DFT results

In3GaNAs3 (Pm) | DFT-LDA (remark: without LO-TO splitting) | highest zone-center phonon: 496 cm-1
cubic BaF2, -3% biaxial strain in the (110) plane | DFT (PBE) (remark: without LO-TO splitting) | highest zone-center phonon: 259 cm-1 [experimental value: unstrained BaF2 (fluorite, Fm-3m): highest zone-centre phonon 240.9 cm⁻¹ (single crystal, 300 K, Raman spectroscopy)]
Al6C3P2 (R-3m, rhombohedral) | MACE-MPA-0 (machine-learned potential) (remark: without LO-TO splitting) | highest zone-center phonon: 750 cm-1
Tl3AsSe3 (R3m, rhombohedral), -2% biaxial strain in the (10-10) plane | DFT (PBE) (remark: without LO-TO splitting) | highest zone-center phonon: 231 cm-1
TiAs (Fm-3m) | optB88-vdW (remark: without LO-TO splitting) | highest zone-center phonon: 254 cm-1
AlNbO4 (Pbcn, orthorhombic), -1.2% biaxial strain in the (001) plane | DFT (PBEsol) (remark: without LO-TO splitting) | highest zone-center phonon: 855 cm-1
SrTi2SnO6 (P4/mmm, tetragonal) | SevenNet-l3i5 (machine-learned potential) (remark: without LO-TO splitting) | highest zone-center phonon: 684 cm-1
Al7GaP4As4 (Pmm2, orthorhombic) | PET-OMAD-S (machine-learned potential) (remark: without LO-TO splitting) | highest zone-center phonon: 411 cm-1